DFT results

CaZn$_2$N$_2$ (calcium zinc nitride) (P$\bar{3}$m1) by r²SCAN => calculated direct band gap 1.13 eV [experiment: band gap 1.9 eV (crystalline CaZn2N2, powder, 300 K, optical absorption)]
hafnium tungstate (C2/m) by HSE06 => calculated direct band gap 2.98 eV, mass per unit volume 6.04 g cm⁻³, decomposition energy (negative if stable) 63 meV per atom